formula  symmetry  system  experiment  functional  remark  result
Cs2ScCl5  P4/mmm  -  -  WC  doubtful  mean electron mass 2.36 electron masses
Rb<sub>2</sub>PbCd<sub>2</sub>Se<sub>4</sub>  C2/m  +2% axial strain in the [010] direction  -  r²SCAN  -  energy relative to the unstrained cell 1.664 meV/atom; uniaxial stress, positive in tension 0.841 GPa
MgSc<sub>2</sub>SiO<sub>6</sub>  R-3  -  -  GGA-PBEsol  -  elastic constant C33 252.6 GPa; elastic constant C44 80.15 GPa; Poisson's ratio (Hill average) 0.245; longitudinal speed of sound in a polycrystal 8.269 km/s; transverse speed of sound in a polycrystal 4.806 km/s; elastic Debye temperature 740.8 K
BaCa<sub>2</sub>O<sub>3</sub>  Immm  -  -  GGA-PBEsol  -  calculated smallest direct gap 2.793 eV
TaTe2  R3m  -  -  r2SCAN+rVV10  -  lowest optical phonon at the zone centre (negative if imaginary) 103.0 cm⁻¹
L12 zirconium trialuminide  -  -  -  GGA-PBEsol  -  density of states within about 0.2 eV of the Fermi level 0.460 states/eV per atom; mean Fermi velocity 7.105 10⁵ m/s
InAlPAs  Pmc2<sub>1</sub>  -  -  optB88-vdW  -  volume 24.7 Å³ per atom
LaPt<sub>3</sub>Zn<sub>2</sub>  P6/mmm  -  -  HSEsol  -  density of states within about 0.2 eV of the Fermi level 0.252 states/eV per atom
Mg2Zn4Se3S2Te  P1  -  -  r²SCAN  -  mean electron mass 0.17 electron masses
Cu<sub>2</sub>ZnSiSSe<sub>3</sub>  Cm  -  -  GGA-PBEsol  -  energy of formation -0.43 eV per atom
zinc-blende ZnSe  -  at 0.5 GPa  ZnSe (F-43m) at ambient pressure: volume = 22.76 Å³/atom (diffraction)  optB88-vdW  -  volume 23.6 Å³ per atom
In<sub>3</sub>AlSb<sub>2</sub>As<sub>2</sub>  R3m  -2.4% equibiaxial strain in (0001)  -  MACE-MPA-0 (machine-learned potential)  -  energy relative to the unstrained cell 9.963 meV/atom; mean in-plane stress, positive in tension -2.167 GPa
ZrTi3Te8  R-3m  -1.5% uniaxial strain along [1-100]  -  LDA  -  volume 26.4 Å³ per atom
ScSiTe<sub>3</sub>  P-31m  -  -  r2SCAN+D3(BJ)  -  lowest optical phonon at the zone centre (negative if imaginary) 58.31 cm⁻¹
In3GaS3Se3  R3  -  -  LDA  -  shear modulus (Hill average) 21.49 GPa; Young's modulus (Hill average) 59.07 GPa; elastic constant C11 120.9 GPa; elastic constant C12 74.87 GPa; elastic constant C13 51.38 GPa; elastic constant C33 111.9 GPa
La<sub>2</sub>Fe<sub>2</sub>Al<sub>2</sub>C  C2/m  +1.6% biaxial (001) strain at constant perpendicular cell length  -  GGA-PBEsol  -  density of states within about 0.2 eV of the Fermi level 0.752 states/eV per atom; energy relative to the unstrained cell 5.474 meV/atom; mean in-plane stress, positive in tension 2.930 GPa
SrCaNI  P63mc  -  -  r2SCANh  -  calculated smallest direct gap 3.236 eV
Sr<sub>3</sub>Sb<sub>2</sub>O<sub>8</sub>  R-3m  -  -  HSE  -  volume 16.0 Å³ per atom
SrRu<sub>2</sub>GeAs  I4mm  +1% equibiaxial strain in (001)  -  PET-OMat-S (machine-learned potential)  -  energy relative to the unstrained cell 2.753 meV/atom; mean in-plane stress, positive in tension 2.216 GPa
tialite (aluminum titanate)  -  +1.5% biaxial (100) strain at constant perpendicular cell length  unstrained Al2TiO5 (orthorhombic, Cmcm): refractive index = 2.04 (at 589 nm, greatest principal value)  r2SCAN+D3(BJ)-ATM  -  mean electronic relative permittivity 3.866; long-wavelength refractive index (mean over directions) 1.966
FeGa  Pm-3m  -  FeGa (R-3m): volume = 13.33 Å³/atom (diffraction)  r2SCAN+rVV10  -  volume 12.5 Å³ per atom
Zr<sub>2</sub>VAl<sub>3</sub>  R-3m  +1.2% axial strain in the [0001] direction  -  HSE  -  calculated band gap 0.00 eV
W<sub>2</sub>Nb<sub>2</sub>Si<sub>7</sub>Ge  I4mm  -  -  r²SCAN  -  density of states within about 0.4 eV of the Fermi level 0.228 states/eV per atom
MgMnC<sub>2</sub>O<sub>6</sub>  R-3  -1% equibiaxial strain in (10-10)  -  HSE  -  largest spin moment on one atom 4.492 μB; energy relative to the unstrained cell 1.248 meV/atom; mean in-plane stress, positive in tension -2.046 GPa